DFT results

Within PBEsol+DMFT, MnPt<sub>7</sub> (I4/mmm) (+1.5% [110] uniaxial strain) is found to have a largest lasting moment of a d shell in the paramagnet of 3.929 μB and a largest instantaneous moment of a d shell of 4.037 μB.

Within HSE06 hybrid DFT, CoNbSe<sub>2</sub> (P-4m2) ((001) plane strained biaxially by +3.6%) is found to have a calculated band gap of 0.0 eV.

As<sub>3</sub>Pd<sub>4</sub>SbSr<sub>2</sub> (P-4m2) was studied in PET-OMat-S (machine-learned potential), where its volume equals 21 Å³ per atom.

Within DFT-LDA, fcc Ag ((111) plane strained biaxially by -1.5%) (remark: doubtful: the k-mesh, or the interpolation on it, may be too coarse) is found to have a volume of 16 Å³ per atom. When unstrained Ag (Fm-3m) is measured, the volume is 16.87 Å³/atom (diffraction).

Within optB88-vdW, V7Pt (I4/mmm) is found to have a calculated band gap of 0.0 eV.

Within PET-OMat-S (machine-learned potential), B<sub>7</sub>N<sub>2</sub>P<sub>5</sub> (I-4m2) is found to have a bulk modulus of 183 GPa.

Pb2GeBr6 (R-3m) was studied in rev-vdW-DF2 (remark: doubtful), where its hole mass (harmonic mean over directions) equals 0.982 m_e.

Within DFT (PBEsol), Al<sub>3</sub>Co<sub>4</sub>Nb<sub>2</sub> (P-3m1) is found to have a lattice constant a of 4.153 Å, a lattice constant c of 7.836 Å, a density of 7.130 g/cm³ and a mean distance to the nearest neighbour of 2.506 Å.

Within DFT (PBEsol), AgCuNi<sub>12</sub>Zn<sub>2</sub> (Cmmm) (-2.25% biaxial strain in (001), no Poisson relaxation) is found to have a density of states within about 0.4 eV of the Fermi level of 1.301 states/eV per atom, a spin polarisation near the Fermi level of -39.38 %, a largest spin moment on one atom of 0.445 μB, an energy relative to the unstrained cell of 16.76 meV/atom and a mean in-plane stress, positive in tension of -11.46 GPa.

Within MS-B86bl, Ge5SnSe4Te2 (Pmm2) is found to have a calculated band gap of 0.0 eV.

Cl<sub>3</sub>Ge (R-3) was studied in r²SCAN+D3(BJ), where its onset of strong absorption (10 per μm) equals 4.037 eV, its reflectance at 589 nm equals 8.975 %, its refractive index at 589 nm equals 1.855, its extinction coefficient at 589 nm equals 0.000, its refractive index at 193 nm equals 2.236 and its extinction coefficient at 193 nm equals 0.457.

Within BEEF-vdW, In13C2 (R-3m) is found to have a formation energy of 0.4 eV per atom.

Within PET-OMat-S (machine-learned potential), Ti2Si2WC5 (P3m1) is found to have a lowest optical phonon at the zone centre (negative if imaginary) of 67.16 cm⁻¹.

Within r2SCAN meta-GGA, a 2D form of Br<sub>2</sub>Cd (ΔL/L<sub>0</sub> = +2% along the in-plane direction orthogonal to a shortest lattice vector, other dimensions clamped) is found to have an electron affinity of 3.8 eV.

Within r2SCAN meta-GGA, Ga<sub>4</sub>HgInSe<sub>8</sub> (P-42m) (+1% biaxial strain in (001), no Poisson relaxation) is found to have a mean distance to the nearest neighbour of 2.498 Å, a shortest distance from Se to its first shell of neighbours of 2.455 Å and a longest distance from Se to its first shell of neighbours of 2.689 Å.

Within MACE-MPA-0 (machine-learned potential), Lu<sub>2</sub>O<sub>7</sub>ScTa (Cmcm) is found to have a bulk modulus of 176 GPa.

Nb<sub>15</sub>V (Cmmm) was studied in DFT (PBEsol), where its volume equals 17 Å³ per atom.

zincblende BeS ((001) plane strained biaxially by +1%) was studied in TPSS, where its hole mass (harmonic mean over directions) equals 0.516 m_e.

Within r2SCAN meta-GGA, Co<sub>4</sub>InNi<sub>5</sub> (P4/mmm) is found to have a density of states within about 0.2 eV of the Fermi level of 0.982 states/eV per atom, a spin polarisation near the Fermi level of -72.35 %, a shear modulus (Hill average) of 74.42 GPa, a Young's modulus (Hill average) of 196.9 GPa, an elastic constant C11 of 292.0 GPa and an elastic constant C12 of 106.0 GPa.

AlSiTa (P2<sub>1</sub>/m) was studied in r2SCAN meta-GGA, where its shortest distance from Al to its first shell of neighbours equals 2.587 Å and its longest distance from Al to its first shell of neighbours equals 3.141 Å.

Bi<sub>3</sub>FeO<sub>7</sub> (C222<sub>1</sub>) was studied in r2SCAN meta-GGA (remark: not the ground state), where its formation energy equals -1.2 eV per atom.

Sc4Zr2Al2SiC (I4/mmm) (-3.6% uniaxial strain along [100]) was studied in PET-OMat-S (machine-learned potential), where its energy relative to the unstrained cell equals 10.32 meV/atom and its uniaxial stress, positive in tension equals -4.448 GPa.

AgCrI<sub>6</sub>Rb<sub>2</sub> (P-3m1) (spin polarisation off) was studied in DFT-LDA, where its volume equals 33 Å³ per atom.

Within optB88-vdW, MnPb<sub>3</sub>Ru<sub>4</sub> (I4/mmm) is found to have a volume of 17 Å³ per atom.

CaN<sub>2</sub>Zr (I4<sub>1</sub>/amd) was studied in r2SCAN meta-GGA, where its volume equals 13 Å³ per atom.

CsSb (P2<sub>1</sub>/c) was studied in DFT (PBEsol), where its hole mass (harmonic mean over directions) equals 0.478 m_e.

O<sub>6</sub>SSb<sub>2</sub> (Ccce) (using the Sb<sub>2</sub>SeO<sub>6</sub> cell parameters) was studied in HSE06 hybrid DFT, where its calculated smallest direct gap equals 3.142 eV and its median energy of the optical transitions equals 7.368 eV.

Within PET-OMAD-S (machine-learned potential), NbRu<sub>3</sub>Sn<sub>2</sub>V (R3m) is found to have a formation energy of -0.2 eV per atom.

WPt6Ti5 (Cmmm) was studied in PET-OMat-S (machine-learned potential), where its lowest optical phonon at the zone centre (negative if imaginary) equals 60.12 cm⁻¹.

Within r2SCAN meta-GGA, Ge<sub>2</sub>Si<sub>2</sub>TiV (F222) is found to have a density of states within about 0.2 eV of the Fermi level of 0.348 states/eV per atom, a shear modulus (Hill average) of 116.4 GPa, a Young's modulus (Hill average) of 276.7 GPa, a Poisson's ratio (Hill average) of 0.188, a longitudinal speed of sound in a polycrystal of 7.184 km/s and a transverse speed of sound in a polycrystal of 4.452 km/s.

Cu<sub>2</sub>GaMn (P4/mmm) was studied in MACE-MPA-0 (machine-learned potential) (remark: not the ground state), where its elastic Debye temperature equals 332.9 K.

AuPd<sub>7</sub> (Fm-3m) was studied in DFT (PBEsol), where its bulk modulus equals 199 GPa.